DFT results

Calculations on ZnNiAuLa in R3m, no. 160 with DFT (PBEsol) yield an atomic volume of 19.6 Å³ per atom. With DFT-LDA, we obtain for Ni2Ge in P63/mmc, no. 194 ((11-20) biaxial strain, ε = +1%) an atomic volume of 11.3 Å³ per atom. Calculations on Bi2O2Se in I4/mmm, no. 139 ((110) biaxial strain, ε = +3%) with B1WC yield an atomic volume of 18.7 Å³ per atom. In the lab, unstrained Bi2O2Se (I4/mmm) shows a volume of 18.49 Å³/atom (diffraction). Calculations on InFe2Sc in Fm-3m, no. 225 with SevenNet-0 (machine-learned potential) yield an atomic volume of 15.6 Å³ per atom. With HSE06 hybrid DFT, we obtain for Na6OSI2 in Fm-3m an atomic volume of 24.6 Å³ per atom. With DFT-LDA, we obtain for TiPtNiAl in F-43m an atomic volume of 13.4 Å³ per atom. Calculations on AgPdZr in I4mm, no. 107 with HSE06 hybrid DFT yield an atomic volume of 18.0 Å³ per atom. Calculations on Pb4PdPt in P4/mmm, no. 123 with SOGGA yield an atomic volume of 24.6 Å³ per atom. With SevenNet-0 (machine-learned potential), we obtain for In2SrO4 in P21/m, no. 11 an atomic volume of 15.3 Å³ per atom. Experimentally, In2SrO4 (Pnma) has a volume of 13.10 Å³/atom (diffraction). Calculations on PbTlFCl2 in P21/m, no. 11 with rVV10 yield an atomic volume of 26.8 Å³ per atom. With PET-MAD-S 1.6 (machine-learned potential), we obtain for YCdRbBr6 in P312, no. 149 an atomic volume of 38.2 Å³ per atom. With r2SCAN meta-GGA, we obtain for TiZrBa2N4 in P4mm, no. 99 ((001) biaxial strain, ε = +2.4%) an atomic volume of 17.5 Å³ per atom. Calculations on InPt2Sc3 in P4/mmm, no. 123 with HSE06 hybrid DFT yield an atomic volume of 19.4 Å³ per atom. Calculations on ZnRuZr2 in P4/mmm, no. 123 with DFT (PBEsol) yield an atomic volume of 17.4 Å³ per atom. Calculations on GaLiSTe in Cc, no. 9 with DFT (PBEsol) yield an atomic volume of 24.1 Å³ per atom. With r2SCAN meta-GGA, we obtain for 4H-Cu an atomic volume of 11.4 Å³ per atom. Experimentally, Cu (Fm-3m) has a volume of 11.58 Å³/atom (diffraction). With PET-OMAD-S (machine-learned potential), we obtain for GaAgSiSe4 in I-4, no. 82 an atomic volume of 24.6 Å³ per atom. With r²SCAN+D4, we obtain for GaZn2SrSi in I4mm, no. 107 an atomic volume of 19.2 Å³ per atom. Calculations on tetragonal TiPbO3 in P4mm, no. 99 (-2% uniaxial deformation along [100]) with mBEEF yield an atomic volume of 13.9 Å³ per atom. In experiments on unstrained TiPbO3 (P4mm), the volume is 12.63 Å³/atom (diffraction). Calculations on SnWHf in I4/mmm, no. 139 with rev-vdW-DF2 yield an atomic volume of 20.6 Å³ per atom. With PBEsol+D3(BJ), we obtain for LiKSO4 in F-43m, no. 216 an atomic volume of 15.7 Å³ per atom. As measured, LiKSO4 (P63) has a volume of 14.12 Å³/atom (diffraction). Calculations on FeAuF6 in R-3 (-1.6% biaxial strain in the (10-10) plane) with r²SCAN+rVV10 yield an atomic volume of 12.7 Å³ per atom. Calculations on HfPtCu4 in F-43m with DFT-LDA yield an atomic volume of 12.7 Å³ per atom. With DFT (PBEsol), we obtain for MgS2 in Pa-3, no. 205 ((001) biaxial strain, ε = -1%) an atomic volume of 18.3 Å³ per atom.